Task: estimate the PET-OMat-S (machine-learned potential) result for orthorhombic MoWO6 (Pmma, no. 51) (under biaxial strain of -1% in the (100) plane).
Answer: volume 14.1 Å³/atom

Q: What does r²SCAN give for monoclinic In3Au (C2/m, no. 12) (remark: doubtful: it includes the strain energy of another functional's geometry)?
A: The energy of formation is -0.11 eV/atom.

Q: What does HSE give for chalcopyrite CuGaSe2 (I-42d) (at 3 GPa)?
A: The calculated smallest direct gap is 1.340 eV.
Experiment gives CuGaSe2 (chalcopyrite, I-42d) at ambient pressure a band gap of 1.7 eV.

Task: estimate the GFN1-xTB (tight binding) result for fcc niobium.
Answer: volume 19.1 Å³/atom
When Nb (Im-3m) is measured, the volume is 17.98 Å³/atom (diffraction).

Task: estimate the PET-OMat-S (machine-learned potential) result for trigonal Ga3P2As (P3m1, no. 156).
Answer: volume 21.8 Å³/atom

Task: estimate the SCAN result for hexagonal InAgPCl (P-6m2, no. 187) (P = 4 GPa).
Answer: volume 23.6 Å³/atom

Task: estimate the GFN1-xTB (tight binding) result for trigonal Ga3InN3Sb (P3m1, no. 156) (under biaxial strain of -1.6% in the (0001) plane).
Answer: energy relative to the unstrained cell 4.649 meV/atom and mean in-plane stress, positive in tension -3.381 GPa

Task: estimate the GGA-PBEsol result for rhombohedral BaB2ZrO6 (R-3, no. 148) (under biaxial strain of +2% in the (0001) plane).
Answer: energy relative to the unstrained cell 6.739 meV/atom and mean in-plane stress, positive in tension 4.375 GPa